Simulation summary

- HfTi2Ga2 [P4/mbm], Hg substituting for Ga, 6.25% Hg: OFR2 (remark: doubtful: the cells may differ in a second way, such as a distortion that only some of them made, so their differences needn't come from the stated change) density of states within about 0.4 eV of the Fermi level 1.013 states/eV per atom
- BaGa2B2O7 [R32, rhombohedral]: PBEsol volume 15.6 Å³ per atom; vs observed: BaGa2B2O7 (Cmcm): volume 12.36 Å³/atom (diffraction)
- MgHfPd2 [P6_3/mmc, hexagonal]: OFR2 density of states within about 0.4 eV of the Fermi level 0.586 states/eV per atom
- BeZn3Se4 [R3m], (11-20) surface, 9.7 Å film: r²SCAN+rVV10 surface energy 0.53 J/m²
- MoVSe2Te2 [Pm], sheet, 1 layer: PET-OMat-S (machine-learned potential) (remark: doubtful: it includes the strain energy of another functional's geometry) formation energy -0.47 eV per atom
- Zr8Au [I4/mmm, tetragonal]: PBEsol (remark: without LO-TO splitting) highest zone-center phonon 193 cm⁻¹
- Zr2TiGeO8 [Cmmm, orthorhombic]: r²SCAN+D3(BJ) theoretical widest gap near the Fermi level 2.147 eV, theoretical gap between filled and empty levels 2.147 eV
- Pb6SbSnS8 [P1], close pair: HSE06 theoretical gap between filled and empty levels 0.000 eV
- TaAl7 [Fm-3m]: PBEsol density of states within about 0.4 eV of the Fermi level 0.614 states/eV per atom
- (110)-oriented Sc5Pd4Al surface [P4/mmm, tetragonal], 9.3 Å film: r2SCAN density of states within about 0.2 eV of the Fermi level 0.585 states/eV per atom
- Sc3PdCu8 [P3m1], neutral Sc vacancy (next to 12 Cu, 3 Pd and 1 Sc), 36-atom cell, from the pure elements: PBEsol formation energy 3.54 eV
- tetragonal MoGe2, Sn atom occupying a Ge lattice site (Sn_Ge), 1 in 18: PBEsol density of states within about 0.4 eV of the Fermi level 0.258 states/eV per atom
- La2ScFeO6 [P-1, triclinic], neutral La-site vacancy (V_La), 30-atom cell: HISS (remark: not the ground state) largest spin moment on one atom 4.214 μB
- Mg2Al2Se3Te2 [P-3m1], sheet, 1 layer: GAM (remark: doubtful: it includes the strain energy of another functional's geometry) formation energy -0.34 eV per atom
- CuInTe2 [I-42d]: r2SCAN (remark: doubtful: the k-mesh, or the interpolation on it, may be too coarse) lattice constant a 6.265 Å, lattice constant c 12.38 Å; vs observed: a = 6.16, c = 12.34 Å (experimental value quoted from Hahn et al.)
- In2CoNiSb2, (11-20)-oriented film, about 9 Å thick ({110} on the underlying cubic axes): optPBE-vdW density of states within about 0.2 eV of the Fermi level 0.624 states/eV per atom
- WNi2 [P6/mmm, hexagonal]: AM05 lowest optical phonon at the zone centre (negative if imaginary) 75.55 cm⁻¹
- Sr2PtH6 [Cmce], (110) surface, 7.7 Å film: vdW-DF2 electron affinity 2.29 eV
- ilmenite-type MgTiO3, Cu atom occupying a Ti lattice site (Cu_Ti), 1 in 14: r2SCAN theoretical widest gap near the Fermi level 2.391 eV, theoretical gap between filled and empty levels 0.000 eV; vs observed: undoped MgTiO3 (R-3): band gap 3.7 eV (298 K)
- (001)-oriented WCr surface [Imma, orthorhombic], 17.0 Å film: HISS+SOC theoretical band gap 0.00 eV
- Rh2NiZn3 [P-3m1], Ga substituting for Zn (next to 1 Ni, 7 Rh and 6 Zn), 1 in 18: PET-MAD-S 1.6 (machine-learned potential) substitution energy -0.85 eV
- EuCdPb [P63mc], (11-20) surface, 7.5 Å film: PBEsol work function 3.76 eV
- MgTi2Pt2 [P4/mbm], (100) surface, 7.5 Å film: HSE06 theoretical band gap 0.00 eV
- PdNiGa [P4/nmm, tetragonal], Fe atom occupying a Pd lattice site (Fe_Pd), 1 in 8: SCAN+rVV10 (remark: doubtful: it includes the strain energy of another functional's geometry) substitution energy 1.09 eV